Simulation summary

- c-BP: PBEsol mean atomic volume 11.6 Å3/atom; vs lab value: volume 11.68 Å³/atom (diffraction)
- Co (space group I4/mmm): PET-OMat-S (machine-learned potential) mean atomic volume 11.0 Å3/atom; vs lab value: Co (Fm-3m): volume 11.17 Å³/atom (diffraction)
- rhombohedral InSe: PBE+D3(BJ) (remark: without LO-TO splitting) highest phonon wavenumber at q = 0 (without LO–TO splitting) 222 cm⁻¹; vs lab value: highest zone-centre phonon 227 cm⁻¹ (gamma (layered), Raman)
- cubic CdTe: bond-order (force field) θD from the mean sound velocity 168.7 K; vs lab value: Debye temperature 160 K (calorimetric, limit T to 0 K)
- PtSnZrSe₆ (space group R3), -0.8% (0001) biaxial strain: HSE06@PBE calculated direct band gap 1.799 eV
- Ni₂CoGe₆ (space group I4/mmm), +1% (001) biaxial strain, out-of-plane dimension fixed: PBE DOS within ~0.2 eV of EF 0.428 states/eV per atom, E_strained − E_unstrained 2.108 meV per atom, average of the two in-plane principal stresses (tension taken as positive) 2.317 GPa
- NbN (space group Fm-3m): r2SCAN isotropic Poisson ratio (VRH) 0.327, longitudinal sound velocity vl (polycrystalline) 7.736 km s⁻¹, isotropic aggregate VS 3.925 km s⁻¹, θD from the mean sound velocity 593.9 K; vs lab value: Poisson's ratio 0.26 (sound velocity), Debye temperature 363 K (calorimetric, heat capacity); NbN (hexagonal epsilon-NbN, P63/mmc): longitudinal speed of sound 8.77 km/s (ceramic, 300 K, ultrasonic interferometry), transverse speed of sound 4.91 km/s (ceramic, 300 K, ultrasonic interferometry)
- Ga3AlO6 (space group R3), +1.5% biaxial strain in the (0001) plane: GFN1-xTB (tight binding) E_strained − E_unstrained 4.253 meV per atom, average of the two in-plane principal stresses (tension taken as positive) 4.320 GPa
- Mo3VSe8 (space group Pmm2), +4.5% shear strain between [001] and [010]: optB88-vdW DOS within ~0.4 eV of EF 0.303 states/eV per atom, E_strained − E_unstrained 1.307 meV per atom, shear stress component 0.396 GPa
- Ni₃Co₃FeMn (space group P4̄m2), -3% (001) biaxial strain: MEAM (force field) E_strained − E_unstrained 17.97 meV per atom, average of the two in-plane principal stresses (tension taken as positive) -8.907 GPa
- In₄SeS₃ (space group Pm), sheared by +1.2% between the [001] and [010] axes: PET-OMat-S+D3(BJ) (machine-learned potential) E_strained − E_unstrained 0.186 meV per atom, shear stress component 0.188 GPa
- AsSbS₃, isolated sheet: PBE average in-plane Young's modulus of the sheet 72.97 N/m